## Ca(OH)2 (P-3m1)
r2SCAN+rVV10 results
calculated minimum vertical gap between the valence and conduction bands: 4.91 eV

## BaLa₂Cu₆ (P6/mmm)
r2SCAN results
formation energy: -0.09 eV per atom

## ScBeAlC₂ (P2/m)
r2SCAN results
shear modulus of elasticity: 162 GPa
tensile modulus: 375 GPa

## PbHfF₈ (I-4m2), (101) face
r2SCAN+rVV10 results
VBM depth below vacuum (semi-local functional): 10.79 eV
E_vac − E_CBM (semilocal DFT): 7.69 eV

## Ti(SO₃)(SO₄) (R3)
r2SCAN+rVV10 results
E_ST(h⁺): 1.33 eV
STH level depth: 2.56 eV

## TaCoAs (Pnma)
r2SCAN results
crystallographic density D_x: 12.64 g/cm3
E_coh: 5.56 eV per atom
DOS at the Fermi level: 0.40 per eV per atom

## Hf₂Pd₃Au₃ (Pmm2)
PBE results
formation energy: -0.66 eV per atom

## threefold oxygen vacancy next to the dopant in Sr-doped HfO₂ at Δμ(O) = −4 eV
Our DFT code (r2SCAN, Freysoldt) results
thermal ionization energy of the first trapped electron: 1.34 eV
optical trap energy of the first electron: 2.29 eV
E_b: 1.87 eV

## half-Heusler ThNiSn
r2SCAN results
cell volume per atom: 23.5 Å^3/atom
experimental value: volume = 23.31 Å³/atom (diffraction)

## CsPb₂AlTe₄ (I-42m)
r2SCAN+rVV10 results
crystallographic density D_x: 6.40 g/cm3
signed distance to the hull of all other phases (positive above): 125 meV/atom
E_coh: 3.21 eV per atom

## GaInSb₂ (ε = +1.1%)
VASP (mBJ) results
second-order radiative rate coefficient B: 0.119 10⁻¹⁰ cm³/s
log10 of the phononless hole Auger coefficient: -26.15 cm⁶/s
energy of the lowest X or L valley above the Γ valley: 0.380 eV

## LiSr2PdH5 (Pmmm)
r2SCAN results
magnetic moment: 0.00 μB/atom